Calculations on Sn5Si3 (P-43m) with r2SCAN meta-GGA yield a mean atomic volume of 29.1 Å^3/atom.
With DFT (PBE), we obtain for TiNiSi2 (Pmn2_1, No. 31) a mean atomic volume of 13.1 Å^3/atom.
When GaS (P63/mmc) is measured, the volume is 21.57 Å³/atom (diffraction). Calculations on GaS (R3m) with PET-MAD-S 1.6+D3(BJ) (machine-learned potential) yield a mean atomic volume of 21.4 Å^3/atom.
With DFT (PBE), we obtain for LiCuCl2 (P3m1, No. 156) a mean atomic volume of 20.4 Å^3/atom.